KClO2 (Cmcm): theory against experiment

Volume: calculated: AFQMC on the volume (with the RPA's size correction and r2SCAN's curve) 17.68 Å³/atom; r2SCAN+D4 17.5 Å³/atom; PET-MAD-S 1.6 (machine-learned potential) 17.73 Å³/atom; vdW-DF2 18.73 Å³/atom; AM05 18.92 Å³/atom; DFT (PBEsol) 17.85 Å³/atom; HSE06 hybrid DFT 18.67 Å³/atom; r2SCAN meta-GGA 17.85 Å³/atom; SevenNet-l3i5 (machine-learned potential) 19.46 Å³/atom; MS1 18.82 Å³/atom; SevenNet-0 (machine-learned potential) 19.42 Å³/atom; DFT-LDA 15.5 Å³/atom; r2SCAN+rVV10 17.15 Å³/atom | measured: 18.07 Å³/atom (293 K, diffraction)